First-principles data

compound  space group  case  theory  remark  result  experiment
Li2InAl  Pmma  (011) surface  r2SCAN  -  WF 3.17 eV  -
orthorhombic Hf2(O2)F6  Cmmm  -  r2SCAN+rVV10  -  net magnetization 0.00 μ_B/atom  -
triclinic CuHgCdZnAlTe5  P1  -  r2SCAN+rVV10  -  computed band-gap energy 1.00 eV  -
orthorhombic YPt3O6  Cmmm  -  PBEsol  -  shear modulus μ 62 GPa; Young's modulus 169 GPa  -
monoclinic In6Te11Se4  Cm  -  r2SCAN+rVV10  -  net magnetization 0.00 μ_B/atom  -
rhombohedral Li2PtGe2  R-3m  spin-orbit: if heavy  Eliashberg theory (on r2SCAN's linear response, with PBEsol's spin-orbit correction)  -  isotropic Eliashberg Tc 0.4 K; anisotropic Eliashberg Tc with the r2SCAN functional (incl. SOC correction, if any) 0.4 K; λ 0.43; α²F-weighted log-average phonon energy from r2SCAN, including any correction for SOC 12.1 meV; Sommerfeld coefficient γ (r2SCAN, SOC-corrected where applicable) 4.18 mJ/(mol K²); r2SCAN London penetration depth λL in the clean limit, including any SOC correction 56 nm  -
rhombohedral AlGe8As  R3m  wavelength: 940, thickness: 800, diameter: 10, bias: 2.8, gap: HSE06, bands: hse06  AMSET (on HSE06's bands)  -  electron mobility in the photodiode 3054.1 cm2/V·s; μp in the photodiode 2198.8 cm2/V·s  -
Ba2Al6SnTe12  C2  -  r2SCAN  -  formation enthalpy -0.86 eV per atom  -
r-BS  R-3m  carriers: electrons  PBEsol, with HSE06's band energies  not converged  electron mobility perpendicular to the c axis 88 cm2/V·s  -
monoclinic NiGeO3  P21/c  -  r2SCAN+U  -  crystal density 5.35 g/cm^3; energy relative to competing phases 39 meV per atom  -
orthorhombic Co5B16  Pmma  -  r2SCAN  -  crystal density 5.17 g/cm^3; energy relative to competing phases 30 meV per atom; cohesion energy 5.95 eV per atom; density of states at the Fermi energy 0.20 per eV per atom  -
MnCoGe  Pnma  (100) surface  r2SCAN  -  γ_surf 1.56 J m⁻²  -
hexagonal RbBaTiTaO6  P63/mmc  -  a symmetry test for piezoelectricity  -  max. harvester FoM e31,f²/ε 0.0 GPa; dh 0.0 pC/N; maximum shear-mode piezoelectric charge coefficient 0.0 pC/N; maximum thickness-shear electromechanical coupling coefficient k² 0.0 %  -
tetragonal NaZn9Ga2  I41/amd  -  r2SCAN  -  r2SCAN logarithmically averaged phonon energy ħω_log 9.7 meV; λL (clean limit, r2SCAN) 52 nm; ξ_clean (r²SCAN) 1015 nm; λ⟨ω²⟩ (r2SCAN) 91 meV²  -
rhombohedral AgCu3O2  R-3m  temperature: 300  r2SCAN+U  -  r²SCAN+U Boltzmann transport lattice thermal conductivity κ_lat along [001] at 300 K 3.26 W/(m·K)  -
trigonal HfMoTe2Se2  P-3m1  -  rev-vdW-DF2  -  mean atomic volume 25.1 Å³/atom  -
cubic Zn2Ge3O8  P4332  -  DD-r2SCANH with spin-orbit coupling  -  excess of the smallest direct bandgap over the fundamental bandgap at the DD-r2SCANH level 0.06 eV  -
orthorhombic MgAl2GeN4  Pmn21  (210) facet  r2SCAN  -  γ_surf 2.15 J m⁻²  -
tetragonal Ba4BiGaSb2O12  P4/m  -  DD-r2SCANH with spin-orbit coupling  -  computed band-gap energy 2.55 eV  -
monoclinic Tb4Ga2O9  P21/c  temperature: 300  Boltzmann equation in PET-OMat, on a structure that the potential relaxed and DFT didn't  -  proportion of lattice thermal conductivity due to interband phonon tunnelling at 300 K (Boltzmann transport, machine-learned interatomic potential) 34.00 %; phonon mean free path at 50% cumulative lattice thermal conductivity at 300 K (BTE, machine-learning potential) 16.6 nm; lattice thermal conductivity along the a axis at 300 K from the Boltzmann transport equation with a machine learning interatomic potential 1.57 W/(m·K); b-axis lattice thermal conductivity at 300 K (machine-learned interatomic potential, phonon BTE) 1.35 W/(m·K); c-axis lattice thermal conductivity at 300 K from the Boltzmann transport equation with a machine-learned potential 1.51 W/(m·K)  -
M-fergusonite SmNbO4  -  -  HSE06  4f levels left out  computed lowest direct bandgap 5.35 eV  band gap 4.95 eV (monoclinic fergusonite, powder, UV-vis diffuse reflectance)
monoclinic KMoOCl5  C2/m  -  rev-vdW-DF2  -  formation enthalpy -1.44 eV per atom  -
LiPN2  I-42d  -  r2SCAN  -  formation enthalpy -0.96 eV per atom  -
tetragonal Hf3Ge  P42/n  (101) facet  r2SCAN  -  WF 3.73 eV  -